First-principles data

1. bcc Fe [Im-3m]: LDA elastic constant C$_{12}$ 206.1 GPa, elastic constant C$_{44}$ 153.3 GPa, maximum atom-resolved spin moment 2.030 Bohr magnetons, VRH Poisson's ratio 0.303, polycrystalline longitudinal sound velocity 6.834 km/s, aggregate shear-wave velocity V$_{S}$ 3.630 km/s; vs experiment: C12 146 GPa (α, 298 K), C44 116 GPa (bcc, 250 K), ordered moment 2.22 μB (bcc, for Fe, polarised neutron diffraction), Poisson's ratio 0.29 (polycrystal, 295 K), longitudinal speed of sound 5.85 km/s (293 K, isotropic solid), transverse speed of sound 3.26 km/s
2. Ni [Fm-3m]: RPBE elastic constant C$_{12}$ 145.4 GPa, elastic constant C$_{44}$ 124.4 GPa, maximum atom-resolved spin moment 0.695 Bohr magnetons, VRH Poisson's ratio 0.288, polycrystalline longitudinal sound velocity 5.895 km/s, aggregate shear-wave velocity V$_{S}$ 3.216 km/s; vs experiment: C12 147 GPa (cubic, single crystal, 298 K), C44 118.5 GPa (single crystal, magnetically saturated), ordered moment 0.6 μB (fcc, for Ni, 0 K, neutron diffraction), Poisson's ratio 0.31 (polycrystal, 295 K), longitudinal speed of sound 5850 m/s, transverse speed of sound 3.15 km/s (298 K, isotropic average from elastic moduli)
3. cubic Co [Fm-3m]: r²SCAN elastic constant C$_{12}$ 170.6 GPa, elastic constant C$_{44}$ 165.1 GPa, maximum atom-resolved spin moment 1.971 Bohr magnetons, VRH Poisson's ratio 0.280, polycrystalline longitudinal sound velocity 6.232 km/s, aggregate shear-wave velocity V$_{S}$ 3.443 km/s; vs experiment: C12 160 GPa (298 K), C44 92 GPa (298 K), Poisson's ratio 0.337 (β (fcc), 298 K); Co (P63/mmc): longitudinal speed of sound 5.73 km/s (polycrystal), transverse speed of sound 3.1 km/s (293 K); Co (cubic close-packed (fcc), nanocrystalline, Fm-3m): ordered moment 1.8 μB (film, 21.6 nm, for Co, 300 K, SQUID magnetometry)